Simulation summary

HfTiAsP in P6̄m2, hexagonal by WC -> density of states within about 0.4 eV of the Fermi energy 0.350 states/eV per atom
BeTlBr₃ in C2/m, monoclinic, (001)-oriented surface, thickness t = 16.3 Å by DFT-r2SCAN -> electron affinity 2.83 eV
PNF₂ in Cmc2₁, orthorhombic by HSE06+D3(BJ) -> calculated max. energy gap near EF 7.616 eV, calculated E_LUMO − E_HOMO 7.616 eV
La₃YAg₄O₄ in I4mm, tetragonal by DFT-r2SCAN -> density of states within about 0.4 eV of the Fermi energy 0.210 states/eV per atom, enthalpy of mixing ΔH_mix from the P4/nmm end members LaAgO and YAgO 5.284 meV/atom
V7Rh in I4/mmm, (100) surface, 8.4 Å film by DFT-HSE06 -> density of states within about 0.2 eV of the Fermi energy 0.682 states/eV per atom
Bi2O2Te in I4/mmm, Cl substituting for O, 1 in 10 by SevenNet-0 (machine-learned potential) -> energy of substitution 2.07 eV
AgCu₂Zn₃ in P4/mmm, tetragonal, neutral Cu vacancy (V_Cu), 24-site supercell by r²SCAN+rVV10 -> density of states within about 0.4 eV of the Fermi energy 0.249 states/eV per atom
PtAl₃ in Pnma, orthorhombic, (100)-oriented surface, thickness t = 3.4 Å by DFT-r2SCAN (remark: doubtful) -> density of states within about 0.2 eV of the Fermi energy 0.419 states/eV per atom
Li₂PdSb in F4̄3m, cubic, neutral Sb vacancy (V_Sb), 32-atom host supercell, chemical potentials taken from the elemental phases by DFT-r2SCAN -> formation enthalpy 2.51 eV
Mg₂BiAsO₆ in Cmcm, orthorhombic, Cl substitutional on O (Cl_O) (4-fold site), on 1 of 24 sublattice sites by SCAN+rVV10 (remark: doubtful: the moment doesn't fit the electron count, so bands are partly filled on this k-mesh) -> total magnetic moment per cell 0.629 μ_B, highest spin magnetic moment among all atomic sites 0.112 μ_B
BaH₄O₂Br₂ in C2/c, monoclinic, (001)-oriented surface, thickness t = 15.2 Å by DFT-HSE06 -> calculated Eg 5.60 eV
LaTaSi₃ in P6₃/mmc, hexagonal, (112̄0)-oriented surface, thickness t = 6.2 Å by DFT-HSE06 -> calculated Eg 0.00 eV
In₆GaP₅As₂ in Cm, monoclinic, Te substitutional on As (Te_As) (site 1 of 2), on 1 of 6 sublattice sites by DFT-HSE06 (remark: doubtful: it includes the strain energy of another functional's geometry) -> energy of substitution 1.01 eV
AuAl in Pnma, orthorhombic, (010)-oriented surface, thickness t = 8.8 Å by DFT-HSE06 -> work function Φ 4.21 eV
BaAu₁₁Zn in C2/m, monoclinic, In substitutional on Au (In_Au) (next to 8 Au and 2 Zn), x_In = 9.09% by DFT-r2SCAN -> lattice constant a 5.577 angstrom, unit-cell edge length b 12.62 angstrom, lattice parameter c 7.792 angstrom, mean dopant-site bond length (CN = 10) 2.818 angstrom, relative change in mean atomic volume 2.263 %
MgCdZnS₃ in P6₃mc, hexagonal, (101̄0)-oriented surface, thickness t = 3.4 Å by DFT-HSE06 -> ionization energy 5.63 eV
Mg2YAg, (110) film, about 7 Å thick, with In for the outermost Mg by DFT-HSE06 -> density of states within about 0.2 eV of the Fermi energy 0.445 states/eV per atom
InGa4AlSb6 in Cm, neutral Sb vacancy (site 1 of 4), 36-atom cell, from the pure elements by rev-vdW-DF2 (remark: doubtful: it includes the strain energy of another functional's geometry) -> formation enthalpy 1.74 eV
Y₆ZnGeN₈ in P4̄2m, tetragonal, Al substitutional on Ge (Al_Ge), on 1 of 4 sublattice sites by DFT-HSE06 -> energy of substitution -0.39 eV
In₃As₂Sb in Cmc2₁, orthorhombic, (010)-oriented surface, thickness t = 11.4 Å by DFT-r2SCAN -> ionization energy 4.98 eV
Pb₄GeSe₅ in I4, tetragonal, (110)-oriented surface, thickness t = 13.4 Å by SOGGA -> calculated minimum direct band gap 0.941 eV [observed: bulk Pb4GeSe5 (alloy, Fm-3m): band gap = 0.35 eV (300 K)]
Sn₃SiGe in Imma, orthorhombic by SOGGA -> heat of formation 0.10 eV per atom
SrIr4Ga2Ge4 in I-42m by DFT-PBEsol -> C44 102.8 GPa, ν_VRH 0.263, vL (polycrystal) 4.964 km/s, transverse elastic wave velocity in the polycrystal 2.816 km/s, Debye temperature from elastic wave velocities 355.9 K
Hf₃S₄Se₂ in P31m, trigonal, two-dimensional crystal, 2-layer by HSE06+D3 (remark: doubtful) -> electron affinity 4.85 eV